Q: What does r2SCAN give for Pd6LiB in R-3?
A: The G is 39 GPa and the elastic modulus (E) is 108 GPa.

Task: estimate the r2SCAN+rVV10 result for V2CsF6 in Imma.
Answer: ρ_calc 4.10 g/cc, energy relative to competing phases -40 meV/atom, cohesive energy 5.06 eV/atom and DOS at EF 0.21 per eV per atom

Task: estimate the r2SCAN+U result for NiCsO2 in Fd-3m.
Answer: formation energy from the elements -1.14 eV/atom

Task: estimate the r2SCAN+U result for Fe2Ba2O5 in Pbam.
Answer: ρ_calc 5.99 g/cc

Q: What does r2SCAN+rVV10 give for half-Heusler PdMnSb?
A: The largest site-resolved magnetic moment is 4.16 μB, the magnetization is 0.83 T, the absolute spin polarisation at the Fermi level is 38 % and the min(E_non-FM) − EFM is 115 meV per magnetic atom.
Experiment gives it an ordered moment of 3.95 μB (for Mn, XMCD sum rules) and a saturation moment per atom of 1.32 μB (C1b).

Q: What does r2SCAN give for Ni4MgLu in F-43m?
A: The net magnetization is 0.00 Bohr magnetons per atom.

Task: estimate the r2SCAN result for TlPd3Se5 in P31m.
Answer: formation energy from the elements -0.33 eV/atom

Task: estimate the r2SCAN result for AgNa2SbI6 in R3.
Answer: net magnetization 0.00 Bohr magnetons per atom